Computed values

When rhombohedral La2CCl [R-3m, no. 166] is calculated with r2SCAN+rVV10, the average volume per atom is 23 Å³ per atom. Measurements on it find a volume of 23.54 Å³/atom (diffraction).
We ran r2SCAN on B1 potassium iodide and found that its theoretical density is 3.09 g cm⁻³, its energy above the convex hull of competing phases is -274 meV per atom and its cohesive energy (E_coh) is 2.76 eV/atom. Measurements on KI (Fm-3m) find a density of 3.13 g/cm³ (theoretical density) and a cohesive energy of 124.3 kcal/mol (298 K).
We ran r2SCAN on orthorhombic Rb2PO3F (rubidium monofluorophosphate) [Pnma, no. 62] and found that its net magnetic moment μ is 0.0 μ_B/atom.
When Ca3N2 [R-3c] is calculated with r2SCAN, the formation energy is -0.9 eV/atom. Experimentally, Ca3N2 (Ia-3) has a formation enthalpy of -426 kJ/mol (298 K).
When Ca3CoRhO6 [R-3c] is calculated with HSE06, the calculated min. direct gap is 1.55 eV, the theoretical density is 4.82 g cm⁻³ and the energy above the convex hull of competing phases is 39 meV per atom.
When the (001) surface of triclinic As16S17 [P1, no. 1] is calculated with r2SCAN+rVV10, the E_surf is 0.1 J/m^2.
We ran r2SCAN on Li2BeGeS4 [I-42m] and found that its bulk elastic modulus is 55 GPa.
We ran AMSET (on r2SCAN's bands) on rhombohedral ZnMg4Se5 [R3m, no. 160] and found that its electron mobility in the cell is 190.1 cm²/(V s) and its hole mobility in the cell is 17.7 cm²/(V s).
We ran r2SCAN on InOF [Fddd] and found that its formation energy is -2.3 eV/atom.
We ran r2SCAN+rVV10 on magnesium aluminate spinel and found that its formation energy is -3.3 eV/atom. In experiments on it, the formation enthalpy is -2299.1 kJ/mol (298.15 K, oxide melt solution calorimetry).
When the (103) surface of monoclinic Bi2PdNiSr [P2_1/m, no. 11] (ISPIN = 1) is calculated with r2SCAN, the E_surf is 0.7 J/m^2.
We ran r2SCAN on D023 Pd3Mn and found that its theoretical density is 10.46 g cm⁻³, its energy above the convex hull of competing phases is -4 meV per atom, its cohesive energy (E_coh) is 4.25 eV/atom and its density of states at the Fermi level is 0.77 per eV per atom.